We ran HSE06 hybrid DFT on gallium-site germanium (next to 2 As and 2 P) in Ga3Al2P2As3 (C2) (with 8.33% germanium) and found that its theoretical widest gap near the Fermi level is 1.839 eV and its theoretical gap between filled and empty levels is 0.000 eV.
We ran RS-DDH on PbSnO3 (R-3) and found that its theoretical widest gap near the Fermi level is 4.977 eV and its theoretical gap between filled and empty levels is 4.977 eV. As measured, PbSnO3 (Fd-3m) has a band gap of 2.8 eV (powder, UV-vis diffuse reflectance).
We ran HSE06 hybrid DFT on NbVO5 (Pmn21) and found that its theoretical widest gap near the Fermi level is 3.477 eV and its theoretical gap between filled and empty levels is 3.477 eV.
When P substituting for S in FrAg3S2 (P-3m1) (1 in 12) is calculated with DFT (PBEsol) (remark: doubtful: the moment doesn't fit the electron count, so bands are partly filled on this k-mesh), the theoretical widest gap near the Fermi level is 1.761 eV and the theoretical gap between filled and empty levels is 0.000 eV.
When silicon-site tin (site 3 of 5) in Ge2Si5 (C2/m) (1 out of 30) is calculated with DFT-LDA, the theoretical widest gap near the Fermi level is 0.515 eV and the theoretical gap between filled and empty levels is 0.515 eV.
We ran DFT (PBEsol) on K substituting for Nb in ilmenite-type LiNbO3 (R-3) (1 in 8) and found that its theoretical widest gap near the Fermi level is 2.106 eV and its theoretical gap between filled and empty levels is 0.000 eV. Measurements on undoped LiNbO3 (R3c) find a band gap of 4.0 eV (approximate).
When selenium-site titanium (site 2 of 2) in beta-SeO2 (1 out of 8) is calculated with PBEsol0, the theoretical widest gap near the Fermi level is 5.176 eV and the theoretical gap between filled and empty levels is 5.176 eV.
We ran GW (G0W0 from r²SCAN) on a neutral vacancy on the oxygen sublattice (3-fold site) in MnHfAs2O8 (I-4m2) (36-atom supercell) (remark: not the ground state) and found that its theoretical widest gap near the Fermi level is 4.031 eV and its theoretical gap between filled and empty levels is 4.031 eV.
We ran DFT (PBEsol) on tin-site indium in Hf2SnS3Se3 (P3m1) (1 out of 4) and found that its theoretical widest gap near the Fermi level is 0.414 eV and its theoretical gap between filled and empty levels is 0.000 eV.
When a neutral Li interstitial in LiInP2O7 (P21) (44-atom cell) is calculated with GW (G0W0 from r²SCAN), the theoretical widest gap near the Fermi level is 3.465 eV and the theoretical gap between filled and empty levels is 2.642 eV.
We ran DSH on Mg2CdZn5O8 (R3m) and found that its theoretical widest gap near the Fermi level is 2.787 eV and its theoretical gap between filled and empty levels is 2.787 eV.
When Ti substituting for Ta in GdTaO4 (P2/c) (12.5% Ti) is calculated with r2SCAN meta-GGA, the theoretical widest gap near the Fermi level is 4.102 eV and the theoretical gap between filled and empty levels is 0.000 eV.
We ran HSE06 hybrid DFT on a neutral interstitial oxygen atom in Al8NP7 (P-4m2) (64-atom supercell) and found that its theoretical widest gap near the Fermi level is 1.714 eV and its theoretical gap between filled and empty levels is 1.714 eV.
When KN2O2SF5 (P21/m) is calculated with BLYP, the theoretical widest gap near the Fermi level is 3.673 eV and the theoretical gap between filled and empty levels is 3.673 eV.
We ran HSE06 hybrid DFT on a neutral Cl vacancy in LiAgCl2 (P-4m2) (32-atom cell) and found that its theoretical widest gap near the Fermi level is 1.969 eV, its theoretical gap between filled and empty levels is 1.106 eV, its net spin moment of the cell is 1 μB and its largest spin moment on one atom is 0.145 μB.
When oxygen-site bromine in rhombohedral KNbO3 (R3m) (1 out of 21) is calculated with HSE06 hybrid DFT (remark: doubtful: the cell isn't fully relaxed), the theoretical widest gap near the Fermi level is 2.854 eV and the theoretical gap between filled and empty levels is 0.000 eV.
When oxygen-site hydrogen in Ba3SiO (Imma) (1 out of 6) is calculated with OFR2, the theoretical widest gap near the Fermi level is 0.206 eV and the theoretical gap between filled and empty levels is 0.000 eV. Measurements on undoped Ba3SiO (orthorhombic inverse perovskite, Pnma) find a band gap of 0.62 eV (ceramic, 300 K, diffuse reflectance).
When Chevrel-phase Mo3Te4 is calculated with HSE06 hybrid DFT, the theoretical widest gap near the Fermi level is 0.952 eV and the theoretical gap between filled and empty levels is 0.049 eV. Experiment gives it a band gap of 0 eV (hR15, a metal, no gap).
We ran TASK on CaV2O6 (C2/m) and found that its theoretical widest gap near the Fermi level is 3.565 eV and its theoretical gap between filled and empty levels is 3.565 eV.
When a neutral O vacancy (site 7 of 7) in MgZn6O7 (Cm) (28-atom cell) is calculated with M06-2X, the theoretical widest gap near the Fermi level is 4.964 eV and the theoretical gap between filled and empty levels is 4.964 eV.
We ran HSE06 hybrid DFT on a neutral vacancy on the oxygen sublattice (1-fold site) in a sheet of CoTeMoO6 (36-atom supercell) (remark: not the ground state) and found that its theoretical widest gap near the Fermi level is 1.793 eV, its theoretical gap between filled and empty levels is 1.793 eV, its net spin moment of the cell is 12 μB and its largest spin moment on one atom is 2.696 μB.
When oxygen-site bromine (next to 1 Mg and 3 Nb) in Mg3Nb6O11 (P-3m1) (1 out of 22) is calculated with r²SCANh (remark: doubtful: the moment doesn't fit the electron count, so bands are partly filled on this k-mesh), the theoretical widest gap near the Fermi level is 0.676 eV, the theoretical gap between filled and empty levels is 0.000 eV, the net spin moment of the cell is 0.776 μB and the largest spin moment on one atom is 0.047 μB.
When phosphorus-site tellurium in Ga3AlP2As2 (Cmm2) (1 out of 8) is calculated with HSE06 hybrid DFT, the theoretical widest gap near the Fermi level is 1.899 eV and the theoretical gap between filled and empty levels is 0.000 eV.
We ran DD-RSH-CAM on germanium-site arsenic in Y2GeO5 (C2/c) (1 out of 4) (remark: doubtful) and found that its theoretical widest gap near the Fermi level is 3.850 eV.